Compound; Symmetry; System; Theory; Remark; Result; lab value
In2GeS; I-42d; (110) surface, 6.3 Å film; HSE; -; valence band maximum below the vacuum level 5.0 eV; -
NiGaO3; R-3; -; HSE03; -; magnetic moment 0.2 μB per atom; -
MgZnSe2; Pmc21; (010) surface, 14.2 Å film; GGA-PBEsol; -; electron affinity 3.9 eV; -
Fe2NiP; I-4; (110) surface, 12.5 Å film; LDA; -; "density of states N(E) averaged over approximately EF ± 0.2 eV 0.866 states/eV per atom; spin polarisation near the Fermi level -38.04 %; largest atomic spin magnetic moment 2.532 Bohr magnetons"; -
Ga₅AlN₆; C222; -; GGA-PBEsol; -; "lattice constant a 4.478 Å; b lattice parameter 13.43 Å; cell parameter along the c axis 4.478 Å"; -
SrCaAu2Zn2; P-3m1; (11-20) surface, 9.0 Å film; GGA-PBEsol; -; surface energy σ 0.9 J/m^2; -
Cr₂Pd₂AgAu₃; Fmmm; -; SevenNet-l3i5 (machine-learned potential); -; "transverse acoustic velocity vT in polycrystalline form 1.754 km/s; ΘD (elastic) 229.8 K"; -
Li₂MgMnF₆; R3; point defect Pt(Li) (site 1 of 2), 1 out of 8; HSE; doubtful: it includes the strain energy of another functional's geometry; substitutional energy 7.9 eV; -
SrPd5Bi2; -; (001) film, about 12 Å thick (on the ordered crystal's own axes); SCAN+rVV10; -; computed band gap 0.0 eV; -
Pt₂PdAl; P4/mbm; -; GGA-PBEsol; -; density of states N(E) averaged over approximately EF ± 0.4 eV 0.625 states/eV per atom; -
LaCo2B2; I4/mmm; (100) surface, 7.1 Å film; r²SCAN; -; density of states N(E) averaged over approximately EF ± 0.2 eV 0.738 states/eV per atom; -
LaNiAl; P2₁/c; point defect Cd(Al), 1 out of 8; r²SCAN; -; substitutional energy 0.8 eV; -
Sc4TeSe3; Pmmm; neutral Se-on-Te antisite, 32-atom cell, from the pure elements; SevenNet-l3i5 (machine-learned potential); -; formation energy E_f -1.0 eV; -
tellurium(IV) bromide; P1̄; point defect Liᵢ⁰, 30 atoms/cell; HSE06+D3(BJ); doubtful; computed largest gap near EF 1.227 eV; -
MoAlN₂; P3m1; (112̄0) face, film 7.5 angstroms in thickness; r2SCAN+SOC; -; electron work function 3.6 eV; -
CaIrO3; P6322; Cr substituting for Ir, 1 in 6; MS0; -; "density of states N(E) averaged over approximately EF ± 0.4 eV 0.324 states/eV per atom; spin polarisation near the Fermi level -49.03 %; total magnetization of the cell 0.999 Bohr magnetons; largest atomic spin magnetic moment 2.027 Bohr magnetons"; -
TiSnS₃Se; -; point defect Vac(Sn)⁰ in a sheet, 36 atoms/cell; HSE; -; "computed largest gap near EF 0.798 eV; computed energy separation between the highest filled and lowest empty states 0.798 eV"; -
CsV₂S₂O; P4/mmm; -; r²SCAN; -; "lattice constant a 3.967 Å; cell parameter along the c axis 7.581 Å"; a = 3.946, c = 7.479 Å (X-ray diffraction)
LuAg2O4; I41/a; -; optB88-vdW; -; computed band gap 0.0 eV; -
calcium molybdenum oxide; I4₁/amd; (110) face, film 7.8 angstroms in thickness; MS1; -; electron affinity 3.6 eV; -
ZrS₂Br₂; P1̄; 2D form, 1-layer; r2SCAN+D3(BJ); -; valence band maximum below the vacuum level 6.4 eV; -
B2 neptunium monoarsenide; -; -; GGA-PBEsol; -; "density of states N(E) averaged over approximately EF ± 0.4 eV 2.421 states/eV per atom; spin polarisation near the Fermi level 90.17 %; shear modulus (VRH average) 28.99 GPa; VRH-averaged elastic modulus E 79.68 GPa; second-order elastic constant C11 155.3 GPa; second-order elastic constant C12 80.91 GPa"; -
AgTlO₂; R3̄m; (112̄0) face, film 8.6 angstroms in thickness; BLYP; doubtful: it includes the strain energy of another functional's geometry; surface energy σ 0.3 J/m^2; -
ScZrSnC; P-6m2; -; BEEF-vdW; -; density of states N(E) averaged over approximately EF ± 0.2 eV 0.352 states/eV per atom; -
Na₂HfI₆; R3̄; -; rev-vdW-DF2; doubtful; me* 1.52 m_0; -
Y₃Si₄; Cmcm; -; PET-MAD-S 1.6 (machine-learned potential); -; bulk modulus 70 GPa; -
TiMoC; R3m; Nb substituting for Mo (site 2 of 2), 1 in 8; HSE; -; density of states N(E) averaged over approximately EF ± 0.4 eV 0.533 states/eV per atom; -
Cu₂SnS₂Se; Cmc2₁; (110) face, film 17.3 angstroms in thickness; optB86b-vdW; -; valence band maximum below the vacuum level 5.1 eV; -
In₄GaN₅; Imm2; (100) face, film 5.2 angstroms in thickness; GGA-PBEsol; -; surface energy σ 1.5 J/m^2; -
Rb₂Mg₃GeP₄; C222; point defect Si(P), 1 out of 16; DD-RSH-CAM; -; "computed largest gap near EF 1.320 eV; computed energy separation between the highest filled and lowest empty states 1.320 eV; total magnetization of the cell 1 Bohr magnetons; largest atomic spin magnetic moment 0.202 Bohr magnetons"; -
Y₂LuScO₆; P2₁/c; (001) face, film 8.6 angstroms in thickness; r²SCAN; -; valence band maximum below the vacuum level 5.7 eV; -
Mo₂STe₃; Pm; -; rev-vdW-DF2; -; cell volume per atom 24 Å³ per atom; -